Benchmark for Cr3B7O13I (F-43c)

Density
- calculated, r2SCAN+U: 4.15 g/cm³
- expt.: 4.13 g/cm³ (cubic boracite, from X-ray cell, X-ray diffraction)

Volume
- calculated, r2SCAN+U: 9.44 Å³/atom
- expt.: 9.49 Å³/atom (diffraction)